r²SCAN predicts that Sr$_{3}$V$_{2}$O$_{8}$ (strontium vanadium oxide) in R-3m, no. 166 has a calculated energy band gap of 4.05 eV. Experimentally, it has a band gap of 3.75 eV (powder, UV-vis diffuse reflectance). LDA predicts that intermetallic Mg$_{3}$Au in P6$_{3}$cm, no. 185 (remark: doubtful: it includes the strain energy of another functional's geometry) has a formation energy of -0.43 eV/atom. BEEF-vdW gives the (0001) surface of intermetallic TiZn$_{6}$ in R-3m, no. 166 (13.8 Å film) (remark: doubtful: it includes the strain energy of another functional's geometry) a surface formation energy of 1.07 J/m². HSE gives a neutral N vacancy defect (site 3 of 5) in Ga$_{8}$N$_{7}$P in Cm, no. 8 (32-atom cell, from the pure elements) (remark: doubtful: it includes the strain energy of another functional's geometry) a defect formation enthalpy ΔH$_{f}$ of 3.36 eV. HSEsol predicts that the (100) surface of CaCoMnGe$_{2}$ (calcium cobalt manganese germanide) in I-4m2, no. 119 (5.9 Å film) has a magnetic moment of 1.02 μB per atom. B1WC gives Rh substituting for Al in delafossite AgAlO2 in R-3m (1 in 13) a calculated maximum gap around the Fermi energy of 2.475 eV and a calculated HOMO-LUMO gap of 2.475 eV. In experiments on undoped AgAlO2 (3-layer polytype, R-3m), the band gap is 3.2 eV (powder, diffuse reflectance). r²SCAN gives intermetallic CrPd$_{3}$ in Pm-3m, no. 221 a calculated energy band gap of 0.00 eV. GGA-PBEsol gives AlZnNO in Pca2$_{1}$, no. 29 (remark: without LO-TO splitting) a highest optical phonon frequency at Γ of 742 1/cm. MACE-MPA-0 (machine-learned potential) predicts that TaNbMo2 in Cmm2 has a formation energy of -0.07 eV/atom. HSE06+D3 gives a two-dimensional (2D) nanosheet of CdI$_{2}$ (cadmium iodide) in R-3m, no. 166 (1 layer) a cleavage energy of 0.13 J/m². PET-OMat-S (machine-learned potential) gives the (11-20) surface of Hg$_{2}$K$_{2}$AsSb in P3m1, no. 156 (9.3 Å film) a surface formation energy of 0.22 J/m². r2SCAN+D3(BJ) predicts that a Ge-for-P substitution in MgP$_{2}$H$_{10}$O$_{10}$ in P-1, no. 2 (1 in 4) has a substitution energy of 3.97 eV. GGA-PBEsol gives TaTi$_{7}$N$_{4}$ (tantalum titanium nitride) in Imma, no. 74 (middle pair) a density of states within about 0.4 eV of the Fermi energy of 0.482 states/eV per atom. GGA-PBEsol gives a neutral Al vacancy defect (6-fold site) in intermetallic Ru$_{5}$Al$_{6}$ in C2/m, no. 12 (33-atom cell) (remark: doubtful: it relaxed to a cell whose proportions differ from the given one's by over 8%) a density of states within about 0.4 eV of the Fermi energy of 0.815 states/eV per atom. r²SCAN predicts that a Nb-for-Zr substitution in L12 Al$_{3}$Zr (1 in 8) has a substitution energy of 0.88 eV. PET-OMAD-S (machine-learned potential) predicts that Nb$_{2}$V$_{2}$B$_{3}$ (niobium vanadium boride) in C2/m, no. 12 has a mean atomic volume of 12.2 Å³/atom.